Calculated properties

We ran DFT-LDA on a (010) slab of orthorhombic GaAl2P2As (space group Imm2) (9.8 Å thick) and found that its calculated smallest valence-to-conduction band gap at the same k-point is 1.148 eV.
We ran r2SCAN meta-GGA on the (010) surface of GeCSi6 (space group Cm) (3.7 Å film) and found that its IP is 5.22 eV.
When a two-dimensional crystal of O1-CoO2 (layer count 5) is calculated with LDA (VWN), the net magnetic moment μ is 0.28 μB per atom.
When a two-dimensional crystal of Sb3GaSe2S2Te2 is calculated with DFT-LDA (remark: doubtful: it includes the strain energy of another functional's geometry), the ΔE_mix vs. isostructural 2D Sb3GaSe4Te2 and 2D Sb3GaS4Te2 is 11.71 meV per atom.
When monoclinic YInScAlN4 (space group P2/m) is calculated with DFT (PBE), the Θ_D (elastic) is 602.1 K.
When a neutral Ru antisite on the Ir site in tetragonal NbRu2Ir (space group P4/mmm) (32-atom simulation cell) is calculated with DFT (PBEsol), the density of states N(E) averaged over approximately E_F ± 0.4 eV is 0.909 states/eV per atom.
We ran r2SCAN meta-GGA on vanadium incorporated on the Ti sublattice in anatase (TiO2) (biaxial ε_∥ = +0.75% on (001), 25% V) and found that its net μ_spin per cell is 1 Bohr magnetons and its maximum local spin moment is 0.762 Bohr magnetons.
When Sb incorporated on the vanadium sublattice in VO2(R) (on 1 of 8 sublattice sites) is calculated with DFT-LDA, the density of states N(E) averaged over approximately E_F ± 0.4 eV is 0.557 states/eV per atom.
We ran r²SCAN+D3(BJ) on a neutral vacancy on the Mg sublattice in cubic Mg2SiO4 (space group Fd-3m) (56-atom host supercell, chemical potentials taken from the elemental phases) and found that its formation enthalpy is 9.22 eV.
When a neutral As antisite on the N site in rhombohedral GaAlNAs (space group R3m) (28-atom simulation cell) is calculated with DFT (PBEsol), the average displacement of first-nearest-neighbor atoms away from the defect site is 0.464 Å and the maximum host-atom displacement is 0.464 Å.
When orthorhombic BeZnTa6Ga2 (space group Amm2) is calculated with DFT (PBEsol), the density of states N(E) averaged over approximately E_F ± 0.4 eV is 0.515 states/eV per atom and the ΔH_mix relative to BeTa3Ga (C2/m) and ZnTa3Ga (C2/m) is -0.397 meV per atom.
When cubic CsRb3H4 (space group Pm-3m) is calculated with DFT (PBEsol), the CBM effective mass is 0.47 m0.
When a sheet of MoSeTe (space group Pm) (1 layer) is calculated with optB88-vdW, the calculated smallest valence-to-conduction band gap at the same k-point is 1.350 eV.
As measured, SnS2 (P-3m1) has an electron affinity of 4.16 eV (single crystal, 300 K, slight surface contamination, possible band bending, XPS and IPES). We ran HSE06@PBE on a two-dimensional crystal of 4H-SnS2 (layer count 3) and found that its conduction band minimum below the vacuum level is 5.10 eV.
We ran r2SCAN meta-GGA on orthorhombic TiNb (space group Cmmm) and found that its density of states N(E) averaged over approximately E_F ± 0.4 eV is 1.599 states/eV per atom.
When cubic FeGe2TaO6 (space group Fm-3m) is calculated with SevenNet-l3i5 (machine-learned potential), the V/N is 12.2 Å³ per atom.
We ran PET-OMAD-S (machine-learned potential) on monoclinic Sc4InN5 (space group C2/m) and found that its compression modulus is 195 GPa.
We ran DFT-LDA on a (10-11) slab of hexagonal Ta2VN3 (space group P-62m) (4.8 Å thick) and found that its IP is 4.33 eV.
When Sb incorporated on the Ge sublattice (site 6 of 6) in monoclinic Ge3Si2 (space group Cm) (on 1 of 18 sublattice sites) is calculated with PW91 (remark: doubtful: it includes the strain energy of another functional's geometry), the substitution energy E_sub is 0.98 eV.
We ran DFT-LDA on the (11-20) surface of Li5Cl3Br2 (space group R-3m) (5.4 Å film) and found that its conduction band minimum below the vacuum level is 2.13 eV.
When a (11-20) slab of trigonal HgZnS2 (space group P3m1) (4.0 Å thick) is calculated with HSE06@PBE, the conduction band minimum below the vacuum level is 3.71 eV.
We ran DFT (PBE) on a two-dimensional crystal of monoclinic WMo3S8 (space group Cm) (layer count 2) (remark: doubtful) and found that its conduction band minimum below the vacuum level is 4.22 eV.
When a (11-20) slab of trigonal Cd2ZnSeTe2 (space group P3m1) (6.6 Å thick) is calculated with DFT (PBEsol), the IP is 5.35 eV.
When neutral interstitial Li in tetragonal Sc2BiO4Cl (space group P4/mmm) (32-atom simulation cell) is calculated with DFT (PBEsol) (remark: doubtful), the net μ_spin per cell is 0.234 Bohr magnetons and the maximum local spin moment is 0.016 Bohr magnetons.
When a two-dimensional crystal of monoclinic In4Te2SeS (space group Pm) (layer count 2) is calculated with DFT-LDA, the IP is 5.55 eV.
When monoclinic In6Se5S (space group Cm) is calculated with HSE06 hybrid DFT, the calculated energy band gap is 1.25 eV.
In experiments on BaSnO3 (Pm-3m), the volume is 13.87 Å³/atom (diffraction). When BaSnO3 (space group I4/mcm) is calculated with DFT (PBE), the V/N is 14.6 Å³ per atom.
We ran MACE-MPA-0 (machine-learned potential) on Fe2CoNi2 (space group Imm2) and found that its Θ_D (elastic) is 444.1 K.
When a (110) slab of β-SiC (10.9 Å layer with hydrogen surface passivation) is calculated with MS2, the conduction band minimum below the vacuum level is 3.18 eV.
We ran MACE-MPA-0 (machine-learned potential) on monoclinic Zr2TiSi3O12 (space group P2) and found that its V/N is 16.3 Å³ per atom.
We ran BLYP on trigonal Sc3Ga5BAl3N12 (space group P31m) (remark: doubtful: it includes the strain energy of another functional's geometry) and found that its E_f is -1.14 eV atom⁻¹.
We ran vdW-DF-cx on In incorporated on the Pb sublattice in rhombohedral La2PbSnO6 (space group R-3) (on 1 of 4 sublattice sites) and found that its net μ_spin per cell is 1 Bohr magnetons and its maximum local spin moment is 0.356 Bohr magnetons.